ilmenite-type calcium stannate (temperature: 300, mass of: Ca, mass: 65.4) was studied in Boltzmann equation in r2SCAN, with Ca's mass set to 65.4, where its orientation-averaged phonon thermal conductivity at 300 K from the Boltzmann transport equation using r²SCAN and a modified mass for one element equals 11.58 W/(m K), its r2SCAN Boltzmann-transport lattice thermal conductivity κl along the best-conducting direction at 300 K after mass substitution on one element equals 12.79 W/(m K), its smallest principal component of the lattice thermal conductivity tensor at 300 K from the Boltzmann transport equation with r²SCAN and a modified mass for one element equals 9.14 W/(m K), its ratio of κph along the most conductive direction to that along the least conductive at 300 K with one element assigned a different mass (Boltzmann transport, r²SCAN meta-GGA) equals 1.40, its κ_lat (avg., isotopically pure, 300 K, r2SCAN-BTE, mass of one element modified) equals 11.75 W/(m K) and its r²SCAN BTE mode-averaged phonon linewidth normalized by frequency at 300 K with mass substitution on one element equals 1.52 %.

The (010) surface of ordered MgSn0.5Ge0.5N2 [Pmn2_1, orthorhombic] was studied in r2SCAN, where its specific surface energy equals 1.36 J m⁻².

NaAuIn2 [Cmcm, orthorhombic] was studied in Ziman's formula (on r2SCAN's electron-phonon coupling, with PBEsol's spin-orbit correction), where its temperature coefficient of the phonon-limited resistivity at 300 K (r2SCAN, with any spin-orbit correction) equals 0.344 % per K.

ZnIn4P4S [R3m, rhombohedral] was studied in r2SCAN, where its ρ_calc equals 4.58 g/cm^3, its decomposition energy ΔEd (compound minus competing phases) equals 37 meV atom⁻¹ and its atomization energy per atom equals 3.22 eV atom⁻¹.

Within r2SCAN, Tl2Cu2SnTe4 [Fmm2, orthorhombic] is found to have a rigidity modulus of 15 GPa and a Young's modulus of 39 GPa.

Within r2SCAN, CaMgS2 [R-3m] is found to have a formation energy of -2.04 eV atom⁻¹.

Within r2SCAN, VSeCl [I-4m2, tetragonal] is found to have a ρ_calc of 4.19 g/cm^3, a decomposition energy ΔEd (compound minus competing phases) of 31 meV atom⁻¹ and an atomization energy per atom of 4.11 eV atom⁻¹.

Within r2SCAN's bands fitted to HSE06's (with spin-orbit coupling), Y2CSe [P6_3/mmc, hexagonal] (temperature: 600, bands: hse06, carriers: electrons, doping: 19) is found to have an input bandgap (HSE06+SOC) of 0.43 eV.

Within r2SCAN, BaRhCu2 [R3m] is found to have an average volume per atom of 21.8 Å³ per atom.

Within r2SCAN+rVV10, Gd4Te7 [P2, monoclinic] is found to have a formation energy of -1.51 eV atom⁻¹.

Within r2SCAN, Heusler Co2MnSi [Fm-3m, cubic] is found to have a ρ_calc of 7.66 g/cm^3, a decomposition energy ΔEd (compound minus competing phases) of -72 meV atom⁻¹, an atomization energy per atom of 4.83 eV atom⁻¹ and a DOS at EF of 0.28 per eV per atom.

YHf2B6 [P6/mmm, hexagonal] was studied in r2SCAN, where its ρ_calc equals 8.92 g/cm^3, its decomposition energy ΔEd (compound minus competing phases) equals 33 meV atom⁻¹, its atomization energy per atom equals 6.91 eV atom⁻¹ and its DOS at EF equals 0.16 per eV per atom.

RbCuHfSe3 [P2_1/m, monoclinic] was studied in Boltzmann equation in r2SCAN, where its wave-like tunneling fraction of the lattice thermal conductivity at 300 K calculated with r2SCAN equals 8.21 %, its lattice thermal conductivity anisotropy ratio κ_max/κ_min at 300 K (BTE, r2SCAN) equals 3.94, its 300 K lattice thermal conductivity (LTC) in the lowest-κ direction from r2SCAN Boltzmann transport calculations equals 0.58 W/(m K), its mean relative phonon linewidth at 300 K (r2SCAN) equals 3.1 % and its orientation-averaged phonon thermal conductivity at 300 K from r²SCAN Boltzmann transport calculations equals 1.41 W/(m K).

Pd7ZnP2 [I4/mmm, tetragonal] was studied in phonons alone in r2SCAN, at 300 K, where its r2SCAN electron mean free path at 300 K, including any spin-orbit correction equals 9.7 nm and its phonon-limited electrical resistivity at 300 K equals 17.28 μΩ cm.

Within r2SCAN, BaSb8 [P-1, triclinic] is found to have an average volume per atom of 36.5 Å³ per atom.

In the lab, Mg0.25Zn0.75S (alloy, P63mc) shows a band gap of 3.95 eV (film, 300 K, optical transmission). ordered Mg0.25Zn0.75S [P-43m, cubic] was studied in HSE06, where its theoretical smallest direct gap equals 3.63 eV.